[DSH] Sn2TiO4 [P42/mbc, #135], substitutional silicon on the oxygen site (next to 1 Sn and 2 Ti), site fraction 1/16: calculated widest gap near the Fermi level = 1.566 eV, calculated gap between filled and empty levels = 1.566 eV; vs experiment: Sn2TiO4 (P42/mbc): optical gap 1.5 eV (roughly, the onset of the photovoltage, at an unstated temperature, by surface photovoltage spectroscopy, on a powder)
[rSCAN] KAuI4O12 [P1, #1], substitutional tin on the iodine site (site 3 of 4), 25% Sn doping: calculated widest gap near the Fermi level = 1.463 eV, calculated gap between filled and empty levels = 0.000 eV